Calculated properties

monoclinic Ge4O9Sr (space group C2) by DFT-PBEsol → Debye temperature from elastic wave velocities 454.1 K
tetragonal F4HgSr (space group P4/mmm) by DFT-r2SCAN → calculated density 6.598 g/cc, mean nearest-neighbor separation 2.444 angstrom, avg. distance from Sr to its 8 NNs 2.483 angstrom, avg. distance from Hg to its 8 NNs 2.437 angstrom
hexagonal AlCaLi (space group P-62m), on the lattice of CaMgAl by DFT-HSE06 (remark: doubtful) → DOS within ~0.2 eV of EF 0.802 states/eV per atom
chalcopyrite zinc silicon phosphide (space group I-42d), +1.5% biaxial strain in the (001) plane by DD-RSH-CAM → computed minimum direct band gap 1.799 eV [experiment: unstrained ZnSiP2 (chalcopyrite, I-42d): smallest direct gap 2.96 eV (298 K, at Gamma)]
orthorhombic Ag2CaSr (space group Amm2) by DFT-PBEsol → lowest q = 0 optical phonon frequency ν_opt (minus sign if imaginary) 75.49 cm⁻¹, λep 0.213, electron mean free path (EMFP) at room temperature 14.23 nm
cubic lead selenide (space group F-43m) by PET-OMAD-S (machine-learned potential) → volume per atom 38.7 Å³/atom [experiment: PbSe (Fm-3m): volume 28.71 Å³/atom (diffraction)]
orthorhombic SSeSi (space group Ima2), +2% biaxial strain in the (010) plane by r2SCAN+rVV10 (remark: doubtful: it relaxed to a cell whose proportions differ from the given one's by over 8%) → E_strain 3.510 meV/atom, ⟨σ∥⟩ (tension positive) 1.068 GPa
trigonal As2CaCu2 (space group P-3m1), on the lattice of CaMn2As2 by DFT-r2SCAN (remark: without LO-TO splitting) → top zone-centre optical mode 175 cm⁻¹